{"compound": "rutile MgF₂", "system": "cell parameters taken from CoF₂", "method": "PBEsol", "bulk modulus [GPa]": 86, "measured": "unstrained MgF2 (P42/mnm): bulk modulus 105.1 GPa (Brillouin scattering at room temperature)"}
{"compound": "Nb2W3C2N3", "space_group": "P-6m2", "method": "MACE-MPA-0 (machine-learned potential)", "bulk modulus [GPa]": 325}
{"compound": "NiRu₃Si₈", "space_group": "Pm3̄m", "method": "PET-OMat-S (machine-learned potential)", "bulk modulus [GPa]": 160}
{"compound": "Fe₂CoPt", "space_group": "Pmmm", "method": "EAM (force field)", "bulk modulus [GPa]": 170}
{"compound": "In₃O₄", "space_group": "Fd3̄m", "method": "MACE-MPA-0 (machine-learned potential)", "bulk modulus [GPa]": 110}
{"compound": "wurtzite AlSb", "space_group": "P63mc", "method": "CHGNet 0.3.0 (machine-learned potential)", "bulk modulus [GPa]": 48, "measured": "AlSb (zincblende, F-43m): bulk modulus 59 GPa"}
{"compound": "Zr₂TiN₃", "space_group": "P2/m", "method": "PET-OMat-S (machine-learned potential)", "bulk modulus [GPa]": 240}
{"compound": "PtIrNi₂Si₂", "space_group": "P3m1", "method": "PET-OMat-S (machine-learned potential)", "bulk modulus [GPa]": 167}
{"compound": "TiSnSe4", "space_group": "P3m1", "method": "r²SCAN+rVV10", "bulk modulus [GPa]": 35}
{"compound": "Na₆CS", "space_group": "P6̄m2", "method": "MACE-MPA-0 (machine-learned potential)", "bulk modulus [GPa]": 20}
{"compound": "RuNbO₄", "space_group": "Cmmm", "method": "MACE-MPA-0 (machine-learned potential)", "bulk modulus [GPa]": 203}
{"compound": "MgSiN₂", "space_group": "R3m", "system": "cell parameters taken from MgGeN₂", "method": "PBEsol", "bulk modulus [GPa]": 100, "measured": "unstrained MgSiN2 (Pna21): bulk modulus 184 GPa (powder)"}